Calculated properties

formula  symmetry  system  method  remark  result  measured
BTe3O3F15  P6_3/m, #176  +3% biaxial strain in the (0001) plane  r2SCAN+D3(BJ)  -  average volume per atom 15 Å3/atom  unstrained BTe3O3F15 (P63/m): volume = 15.40 Å³/atom (diffraction)
ZrMo2Se8  P-3m1, #164  -  optB88-vdW  doubtful: the gap is so narrow that the bands may be inverted  me* 0.76 m0  -
C4Br4S3  P-1  -1.5% biaxial strain in the (010) plane  rVV10  doubtful  me* 1.32 m0  -
ZnSe  P6_3mc, #186  on the lattice of ZnS  DFT-r2SCAN  -  computed electronic band gap 2.6 eV  unstrained ZnSe (phase not stated): band gap = 2.7 eV (300 K, direct; zincblende and wurtzite not distinguished)
AgCo3Al4  P4/mmm, #123  -  WC  doubtful: it includes the strain energy of another functional's geometry  formation enthalpy -0.5 eV/atom  -
HfPdFeGa  I-4m2, #119  -  DFT-HSE06  doubtful: it includes the strain energy of another functional's geometry  formation enthalpy -0.5 eV/atom  -
Sr6CTeCl6  P4/mmm, #123  -  DFT-r2SCAN  -  C44 13.01 GPa; Poisson's ratio (Voigt–Reuss–Hill average) 0.249; longitudinal sound speed in the polycrystalline material 4.276 km/s; polycrystalline transverse sound velocity 2.471 km/s; Debye temperature ΘD from the average sound velocity 258.5 K  -
C5H5Br5  P2_1/c, #14  at 2 GPa  v2-sregTM  -  computed electronic band gap 3.7 eV  -
TiPt2Se5Te  P3m1, #156  -  r2SCAN+rVV10  -  density of states N(E) averaged over approximately EF ± 0.2 eV 0.163 states/eV per atom; Hill shear modulus 24.25 GPa; VRH Young's modulus 60.07 GPa; C11 140.2 GPa; C12 43.08 GPa; C13 22.71 GPa  -
CsRbPb2Br6  P4/mmm, #123  +2.4% shear strain between [110] and [001]  DD-RSH-CAM  doubtful: the k-points may have missed a band edge, or a crossing of bands  computed minimum direct band gap 2.914 eV  -
α-SrSiO3  C2/c  +2.4% uniaxial strain along [010], other dimensions held  DFT-HSE06  -  computed minimum direct band gap 6.377 eV  -
Hf3WCo2Ge3  Amm2, #38  -  SevenNet-0 (machine-learned potential)  doubtful: it relaxed to a cell whose proportions differ from the given one's by over 8%  average volume per atom 16 Å3/atom  -
Bi3RuSc2O9  P-3m1, #164  on the lattice of Bi3RuFe2O9  GAM  -  net magnetic moment μ 0.1 μ_B/atom  -
YGa2Sb  P4/mmm, #123  -  r2SCAN+SOC  -  density of states N(E) averaged over approximately EF ± 0.2 eV 0.295 states/eV per atom  -
ScOF  R-3m, #166  -  SevenNet-0 (machine-learned potential)  -  average volume per atom 11 Å3/atom  ScOF (P21/c): volume = 11.46 Å³/atom (diffraction)
Co3Ga  Pm-3m, #221  +1% biaxial strain in the (001) plane  OFR2  -  density of states N(E) averaged over approximately EF ± 0.2 eV 0.948 states/eV per atom; mean magnitude of the group velocity on the Fermi surface 2.173 10⁵ m/s; spin polarisation near the Fermi level -80.28 %; largest on-site spin moment 1.459 μ_B; ΔE vs. the undeformed cell 0.143 meV atom⁻¹; mean in-plane stress (negative in compression) 0.714 GPa  -
Mg3Y3AgCuZn  P-6  -  DFT-r2SCAN  -  unit-cell parameter a 7.498 Å; lattice parameter c 4.159 Å; density ρ 4.727 g/cm³; ⟨dNN⟩ 2.887 Å  -
URh2Si2  I4/mmm  -  DFT-PBEsol  -  computed electronic band gap 0.0 eV  -
HfZr2NbSe8  I4/mmm, #139  -  DFT-PBEsol  -  computed electronic band gap 0.0 eV  -
MoAl5  R32, #155  -  DFT-r2SCAN  -  density ρ 4.220 g/cm³; ⟨dNN⟩ 2.712 Å; unit-cell parameter a 4.898 Å; lattice parameter c 13.12 Å; average distance from the Mo site to its 12 nearest neighbors 2.771 Å  MoAl5 (phase not stated): density = 3.981 g/cm³ (X-ray)
MgHgZn2TeSe3  Cm, #8  +3% biaxial strain in the (001) plane, other dimensions held  DFT-PBEsol  -  harmonic mean of the directional hole effective masses 0.191 m0; ΔE vs. the undeformed cell 14.75 meV atom⁻¹; mean in-plane stress (negative in compression) 2.928 GPa  -
VRuIrSi3  Pmm2, #25  -  DFT-HSE06  -  density of states N(E) averaged over approximately EF ± 0.2 eV 0.455 states/eV per atom  -
Sn2HfS6  -  sheet, on the lattice of Sn2PtS6  DFT-PBEsol  -  ionization potential (IP) 6.5 eV  -
GeSi4C  Imm2, #44  +2.4% uniaxial strain along [010]  DFT-r2SCAN  -  unit-cell parameter a 3.630 Å; unit cell dimension b 11.16 Å; lattice parameter c 5.087 Å; density ρ 3.176 g/cm³; ⟨dNN⟩ 2.081 Å; shortest center-to-vertex distance in the Si coordination polyhedron 1.908 Å  -
PdAuSn4  P4/mmm, #123  -  PET-OMat-S (machine-learned potential)  without LO-TO splitting  highest phonon wavenumber at q = 0 (without LO–TO splitting) 133 cm-1  -
Li2ZnSiS2Te2  C2, #5  -  PBEsol+D3(BJ)  doubtful: it includes the strain energy of another functional's geometry  formation enthalpy -0.7 eV/atom  -
Be2Si2NAs3  C2  -  DD-r2SCANH  -  computed electronic band gap 1.5 eV  -
NbTiMoS6  P3m1  -  rVV10  -  average volume per atom 19 Å3/atom  -
Sr2CaSe3  Cmcm, #63  +3.38% shear strain between [001] and [010]  DFT-HSE06  doubtful  me* 0.53 m0  -
GaSnO3  P-31m, #162  -  SevenNet-0 (machine-learned potential)  -  C44 6.39 GPa; Poisson's ratio (Voigt–Reuss–Hill average) 0.378; longitudinal sound speed in the polycrystalline material 4.757 km/s; polycrystalline transverse sound velocity 2.105 km/s; Debye temperature ΘD from the average sound velocity 284.7 K  -
Mg7MnO8  P4/mmm, #123  -  DFT-PBEsol  -  net magnetic moment μ 0.3 μ_B/atom  -
NbFeBC  P4/nmm, #129  -  DFT-PBEsol  -  density of states N(E) averaged over approximately EF ± 0.2 eV 0.518 states/eV per atom; spin polarisation near the Fermi level -15.28 %; largest on-site spin moment 1.538 μ_B; magnetocrystalline anisotropy energy (positive for an easy axis) 0.091 meV atom⁻¹; MCA energy density (+ easy axis, − easy plane) 1.506 MJ/m³; local orbital moment on the most magnetic species 0.037 μ_B  -